DFT results

SrLaAuS3 (space group Cmcm, #63) by r2SCAN+rVV10 => average volume per atom 24.2 Å^3/atom
PdSe2O5 (space group C2/c) by r2SCAN+rVV10 => theoretical electronic band gap 1.24 eV
ThCo2B2 (space group I4/mmm, #139) by DFT-r2SCAN => average volume per atom 12.6 Å^3/atom
ScInTe3 (space group R3m, #160) by r2SCAN+rVV10 => mass density 5.44 g cm⁻³, signed distance to the hull of all other phases (positive above) 12 meV per atom, cohesive energy (E_coh) 3.77 eV atom⁻¹
Cd5Te4Se (space group I-4, #82) by r2SCAN+rVV10 => mass density 5.75 g cm⁻³, signed distance to the hull of all other phases (positive above) 5 meV per atom, cohesive energy (E_coh) 2.49 eV atom⁻¹
Sc32AlN32 (space group P-43m, #215), spin-unpolarized by DFT-r2SCAN => mass density 4.28 g cm⁻³, cohesive energy (E_coh) 6.47 eV atom⁻¹, DOS(EF) 0.105 per eV per atom
Co2FeSi (space group Fm-3m), (110) surface, sites: 1 by RPA, on RPBE's structures => RPA adsorption energy of CH3 0.48 eV
La2WN3 (space group Immm, #71), neutral point defect V_N by DFT-r2SCAN => total magnetic moment change ΔM upon vacancy formation 1.01 μ_B
GdTeI (space group Pmmn, #59) by DFT-HSE06 => theoretical direct gap Eg^dir 2.27 eV, theoretical E_gap with SO coupling 1.98 eV
CaMg3O4 (space group Pm-3m, #221) by r2SCAN+rVV10 => K0 150 GPa
Ba5In4Te4S7 (space group Imm2, #44) by DFT-HSE06 => theoretical direct gap Eg^dir 2.05 eV, theoretical E_gap with SO coupling 1.97 eV; vs lab value: band gap 2.13 eV (optical absorption edge)
ScZn2Ge (space group P4/mmm, #123) by DFT-r2SCAN => net spin moment 0.00 μB/atom
(10-10)-oriented Sc4AsTe3 surface (space group P63/mmc, #194) by RPBE => adsorption energy of atomic hydrogen at the GGA-RPBE level -0.59 eV
Ag6InSb (space group Pmm2), compare: mixture by BEEF-vdW => BEEF-vdW formation energy 0.000 eV atom⁻¹, σ(ΔEf) over the BEEF-vdW ensemble 0.053 eV atom⁻¹, spread in the energy relative to the mixture of competing phases 54 meV per atom, ensemble fraction with E < E(competing-phase mixture) 31 %
Ru2O5 (space group C2/c) by DFT-r2SCAN => shear modulus G 97 GPa, Young's modulus E 245 GPa
Ag2Al2SeS3 (space group C2, #5), substitutional vanadium impurity at the Al site by the study of a defect (r2SCAN, against HSE06's band edges) => defect formation enthalpy at mid-gap EF under the growth conditions most favourable to the defect 0.71 eV
(110)-oriented Ca3AgO4 surface (space group Pm-3m, #221) by DFT-r2SCAN => work function Φ 3.13 eV
Be15MoO16 (space group Cm, #8) by DFT-r2SCAN => shear modulus G 129 GPa, Young's modulus E 321 GPa
(001)-oriented BaSbSe2F surface (space group P-1, #2) by DFT-r2SCAN (remark: on (001), nearest to Sb and Se) => dissociative adsorption barrier of gas-phase H2 (r2SCAN) 1.253 eV, r²SCAN co-adsorption energy of adjacent H2 fragments 1.12 eV, H2 dissociation TS energy (r2SCAN) 1.25 eV
Ni2NbAl (space group Fm-3m, #225) by DFT-r2SCAN => K0 199 GPa
SrCoRuO5 (space group C2/c, #15) by DFT-r2SCAN => net spin moment 0.12 μB/atom
(100)-oriented NaCl-type DyP surface by RPBE => adsorption energy of atomic oxygen at the GGA-RPBE level 0.07 eV
ScAu2Al (space group Fm-3m, #225) by DFT-r2SCAN => net spin moment 0.00 μB/atom
(100)-oriented TiCu3Zn surface (space group Cmcm, #63) by DFT-r2SCAN => surface energy γ 1.75 J/m²
Mn4Si7 (space group P-4c2), (103) surface, no spin by DFT-PBEsol (remark: may be polar) => surface energy γ 2.63 J/m²
(112)-oriented Li2MgGeTe4 surface (space group I-4, #82) by DFT-r2SCAN => surface energy γ 0.40 J/m²
Ba3In2O6 (space group I4/mmm, #139) by DFT-r2SCAN => r2SCAN high-frequency relative permittivity 4.22
Er4Sb3 (space group I-43d, #220) by r2SCAN+rVV10 => mass density 9.33 g cm⁻³, signed distance to the hull of all other phases (positive above) 44 meV per atom, DOS(EF) 0.88 per eV per atom
DyVO4 (space group I41/amd, #141) by r2SCAN+rVV10 (remark: 4f moments left out) => net spin moment 0.00 μB/atom
SrNb8O14 (space group Pbam, #55), point defect Sc_i by the study of a defect (r2SCAN, against HSE06's band edges) => defect formation enthalpy at mid-gap EF under the growth conditions most favourable to the defect 1.03 eV, midgap interstitial formation energy E_form relative to the elemental phase -2.51 eV
(110)-oriented pyrochlore Sc2Si2O7 surface by DFT-r2SCAN (remark: may be polar) => surface energy γ 1.87 J/m²
gamma′-Ni3Al (space group Pm-3m, #221) by r2SCAN+rVV10 => elongation of the equilibrium crystal shape 1, Wulff shape flatness 1, fraction of the Wulff shape covered by the predominant {hkl} family 56 %, ⟨γ⟩_Wulff 2.562 J/m², formation energy of a 5 nm nanoparticle -0.199 eV atom⁻¹, sphericity (Wulff construction) 0.94